First-principles data

Crystal  Space group  Case  Theory  V/N [Å³ per atom]  experimental value
NbW3  P4/mmm  -  r2SCAN  16  -
Ca$_{2}$AuAg  #123  -  PBEsol  23  -
IrRh  #187  -  OFR2  14  -
Ta$_{3}$Ru  #223  -  r2SCAN  17  -
AlGaSb$_{2}$  #160  2 + 2 superlattice  LDA  28  -
Cd$_{2}$NF  #141  -  r2SCAN  15  -
seifertite (SiO2)  Pbcn  -  MACE-MPA-0+D3(BJ) (machine-learned potential)  8  SiO2 (P3221): volume 12.57 Å³/atom (diffraction)
K$_{2}$Li$_{2}$HfSe$_{4}$  #12  -  PBEsol  24  -